PET-OMAD-S (machine-learned potential) predicts that Hf2SnZrSi2O12 (No. 5) (-3% [010] uniaxial strain) has a volume of 20 Å³/atom.
DFT-r2SCAN gives CdLu2S4 thiospinel (biaxial ε_∥ = +0.8%, (001) plane) a volume of 24 Å³/atom. Measurements on unstrained CdLu2S4 (Fd-3m) find a volume of 23.41 Å³/atom (diffraction).
DFT (LDA) predicts that rock-salt tantalum(IV) carbide has a volume of 11 Å³/atom. When it is measured, the volume is 11.04 Å³/atom (diffraction).
PET-OMAD-S (machine-learned potential) predicts that ZnHgO2 (No. 160) has a volume of 14 Å³/atom.
r2SCAN+D3(BJ) predicts that InGaSb2 (P3m1) (at 1.5 GPa) has a volume of 30 Å³/atom.
SevenNet-0 (machine-learned potential) predicts that Ni2BaP2O8 (No. 148) has a volume of 13 Å³/atom. Experimentally, it has a volume of 11.91 Å³/atom (diffraction).
DFT-PBEsol predicts that RhCo (R-3m) has a volume of 12 Å³/atom.
MACE-MPA-0 (machine-learned potential) gives ZrTaSi2 (No. 166) (biaxial ε_∥ = +2%, (0001) plane) a volume of 18 Å³/atom.
PBE+D3(BJ) gives Al3PAs2 (No. 156) (biaxial ε_∥ = +0.5%, (0001) plane) a volume of 22 Å³/atom.
PET-MAD-S 1.6 (machine-learned potential) gives C5Si3 (No. 156) (P = 2 GPa) a volume of 9 Å³/atom.
PW91 gives SiSn (Imm2) (-1.2% biaxial strain in the (001) plane) a volume of 28 Å³/atom.
SevenNet-l3i5 (machine-learned potential) predicts that Ti2SnPb3O9 (No. 164) has a volume of 13 Å³/atom.